Benchmark for C15 YIr2 (Fd-3m)

Lattice constant a. In the lab it is 7.526 Å (MgCu2 type (C15)). Calculations give 7.692 Å with BLYP, 7.493 Å with GGA-PBEsol, 7.608 Å with LAK, 7.461 Å with HSEsol, 7.519 Å with r²SCAN+D4, 7.514 Å with HSE, 7.444 Å with LDA, 7.517 Å with PBE0, 7.505 Å with vdW-DF-cx, 7.771 Å with vdW-DF2, 7.544 Å with r²SCAN, 7.58 Å with GGA-PBE, 7.483 Å with revPBE+D3 and 7.521 Å with r²SCANh.

Band gap. In the lab it is 0 eV (a metal, no gap). Calculations give 0.00 eV with rMS-RPBEl, 0.00 eV with GGA-PBEsol, 0.00 eV with PW91, 0.00 eV with rSCAN, 0.00 eV with GGA-PBE, 0.00 eV with HSE, 0.00 eV with LDA, 0.00 eV with MS2, 0.00 eV with WC, 0.00 eV with revTPSS, 0.00 eV with AM05+U, 0.00 eV with r²SCAN, 0.00 eV with optB86b-vdW and 0.00 eV with r²SCAN+rVV10.

Volume. Measurements give 17.75 Å³/atom (diffraction) and 17.58 Å³/atom (diffraction). Calculations give 17.68 Å³/atom with HSE, 17.7 Å³/atom with PBE0, 18.14 Å³/atom with GGA-PBE, 17.31 Å³/atom with HSEsol, 18.18 Å³/atom with MACE-MPA-0 (a learned potential that was trained on PBE), at its own relaxed structure and not DFT's, 17.73 Å³/atom with r²SCANh, 18.35 Å³/atom with LAK, 17.85 Å³/atom with r²SCAN, 17.84 Å³/atom with optB86b-vdW, 17.91 Å³/atom with PET-OMATPES (a learned potential that was trained on r²SCAN), at its own relaxed structure and not DFT's, 17.58 Å³/atom with MS2, 17.53 Å³/atom with GGA-PBEsol, 17.11 Å³/atom with LDA and 17.61 Å³/atom with WC.

Formation energy. Experiment gives -178 kJ/mol, or -0.616 eV per atom (formation enthalpy, give or take 0.029, by direct-synthesis calorimetry). Calculations give -0.887 eV/atom with HSE, -0.807 eV/atom with rVV10, -0.871 eV/atom with r²SCAN+D3, -0.878 eV/atom with PET-OMATPES (a learned potential that was trained on r²SCAN), at its own relaxed structure and not DFT's, -0.872 eV/atom with r²SCAN, -0.882 eV/atom with PBE0, -0.885 eV/atom with PET-MAD (a learned potential that was trained on r²SCAN), at its own relaxed structure and not DFT's, -0.878 eV/atom with LAK, -0.941 eV/atom with r²SCAN0, -0.76 eV/atom with MS2, -0.96 eV/atom with SCAN, -0.852 eV/atom with r²SCAN+rVV10, -0.815 eV/atom with LDA and -0.804 eV/atom with GGA-PBE.

Superconducting temperature. Experiment gives 2.18 K. Calculations give 0 K with isotropic Eliashberg theory in PBEsol, 4 K with PBEsol with spin–orbit coupling, by Allen and Dynes formula, 0 K with anisotropic Eliashberg theory in PBEsol, 3.9 K with PBEsol with spin–orbit coupling, by McMillan's formula, 3.6 K with PBEsol with spin–orbit coupling and 0 K with r²SCAN.